{"compound": "Ta2VCrCo2", "space_group": "C2/m", "method": "r2SCAN", "density [g/cm³]": 12.16, "mean distance to the nearest neighbour [Å]": 2.507, "lattice constant a [Å]": 8.262, "lattice constant b [Å]": 4.927, "lattice constant c [Å]": 4.698, "β of the conventional cell [°]": 123.7}
{"compound": "Hf2Rh", "space_group": "P-3m1", "lab value": "Hf2Rh (Fd-3m): formation enthalpy = -201 kJ/mol (give or take 0.016)", "method": "PBEsol", "formation energy [eV per atom]": -0.4}
{"compound": "rubidium silver titanium selenide (Rb2Ag2TiSe4)", "space_group": "C222", "method": "r2SCAN", "formation energy [eV per atom]": -1.1}
{"compound": "HgAu2SiS3Te", "space_group": "Cm", "method": "r2SCAN", "remark": "without LO-TO splitting", "highest zone-center phonon frequency [cm⁻¹]": 508}
{"compound": "MgZr2Rh intermetallic", "space_group": "P4mm", "method": "PET-MAD-S 1.6 (machine-learned potential)", "remark": "without LO-TO splitting", "highest zone-center phonon frequency [cm⁻¹]": 267}
{"compound": "CrSe2", "space_group": "Pa-3", "method": "HSE06", "net magnetic moment [μB per atom]": 0.7}
{"compound": "lutetium tin carbide (Lu3SnC)", "space_group": "Pm-3m", "system": "at the lattice parameters of Sc3SnC", "method": "r2SCAN", "density of states within about 0.2 eV of the Fermi level [states/eV per atom]": 0.328, "Drude plasma energy (mean over directions) [eV]": 3.693, "resistivity times mean free path, ρλ (mean over directions) [10⁻¹⁶ Ω m²]": 19.39}
{"compound": "sodium copper tantalum sulfide (Na2CuTaS4)", "space_group": "I-42m", "method": "HSEsol", "remark": "doubtful", "hole mass (harmonic mean over directions) [m_e]": 1.489}
{"compound": "Ba2IrNiO6", "space_group": "Fm-3m", "method": "PBEsol", "remark": "doubtful", "net magnetic moment [μB per atom]": 0.5}
{"compound": "Bi4Mg4Rb2KCs", "space_group": "I4mm", "method": "LDA", "lowest optical phonon at the zone centre (negative if imaginary) [cm⁻¹]": 49.52}
{"compound": "Zn3MgSTe3", "space_group": "Pmm2", "method": "PBEsol", "bulk modulus [GPa]": 51}
{"compound": "potassium gadolinium telluride (KGdTe2)", "space_group": "R-3m", "system": "ε_[0001] = +1.6%, uniaxial", "lab value": "unstrained KGdTe2 (R-3m): a = 4.497 Å (single crystal, single-crystal X-ray diffraction)", "method": "PBEsol", "lattice constant a [Å]": 4.444, "lattice constant c [Å]": 24.66, "density [g/cm³]": 5.334, "mean distance to the nearest neighbour [Å]": 3.195, "shortest distance from Te to its first shell of neighbours [Å]": 3.094, "longest distance from Te to its first shell of neighbours [Å]": 3.500}
{"compound": "Ba2SbZnN", "space_group": "P4/mmm", "method": "PBEsol+SOC", "density of states within about 0.2 eV of the Fermi level [states/eV per atom]": 0.547}
{"compound": "Ti2RhZn intermetallic", "space_group": "Fm-3m", "system": "at the lattice parameters of Sc2RhZn", "method": "r2SCAN", "density of states within about 0.2 eV of the Fermi level [states/eV per atom]": 1.222, "mean Fermi velocity [10⁵ m/s]": 2.270}
{"compound": "MoSiB4", "space_group": "Immm", "method": "HSE06", "lowest optical phonon at the zone centre (negative if imaginary) [cm⁻¹]": -170.7}
{"compound": "Pt2Cu intermetallic", "space_group": "P6_3/mmc", "method": "AM05", "volume [Å³ per atom]": 14}
{"compound": "ScMgNS", "space_group": "P4/mmm", "method": "PBEsol", "remark": "doubtful", "long-wavelength refractive index (mean over directions)": 3.183}
{"compound": "zirconium palladium germanide (Zr2PdGe)", "space_group": "P4/mmm", "method": "LDA", "volume [Å³ per atom]": 17}
{"compound": "α-Ge3N4", "system": "+2.4% isotropic strain within the (11-20) plane", "method": "HSEsol", "theoretical smallest direct gap [eV]": 3.534}
{"compound": "PbSi7C2Ge6", "space_group": "Imm2", "system": "ε_[001] = +1.6%, uniaxial", "method": "PBEsol", "lowest optical phonon at the zone centre (negative if imaginary) [cm⁻¹]": 17.12}
{"compound": "Ca2AlGaTa2O10", "space_group": "C2", "method": "r2SCAN", "static dielectric constant": 28}
{"compound": "indium cobalt nickel antimonide (In2CoNiSb2)", "space_group": "R3m", "system": "-1% isotropic strain within the (10-10) plane", "method": "N12", "volume [Å³ per atom]": 19}
{"compound": "SrRu3Ga2 intermetallic", "space_group": "P6/mmm", "method": "r2SCAN", "remark": "doubtful", "volume [Å³ per atom]": 18}
{"compound": "alpha-Ti", "space_group": "P6_3/mmc", "system": "+1.5% isotropic strain within the (10-10) plane", "lab value": "unstrained Ti (P63/mmc): volume = 17.66 Å³/atom (diffraction)", "method": "optB86b-vdW", "volume [Å³ per atom]": 17}